Computed values

## CeIn3 (Pm-3m)
hybrid DFT (HSE06) results
unit-cell edge length a: 4.727 Å
experiment: a = 4.691 Å (diffraction)

## hexagonal Mn5Si3 (P63/mcm)
BEEF-vdW results
unit-cell edge length a: 6.925 Å
lattice constant c: 4.810 Å
experiment: a = 6.91, c = 4.81 Å (D8_8)

## Ruddlesden-Popper Ba2ZrS4
DFT (r2SCAN) results
unit-cell edge length a: 4.984 Å
lattice constant c: 15.891 Å
experiment: a = 4.854, c = 15.911 Å (single crystal, 100 K, single-crystal X-ray diffraction)

## cryolite-type potassium hexafluoroyttrate (P2_1/c)
LAK results
unit-cell edge length a: 6.258 Å
b-axis lattice constant: 6.552 Å
lattice constant c: 10.648 Å
beta: 123.87 °
experiment: a = 6.338, b = 6.543 Å (single crystal, single-crystal X-ray diffraction, on the paper's own axes)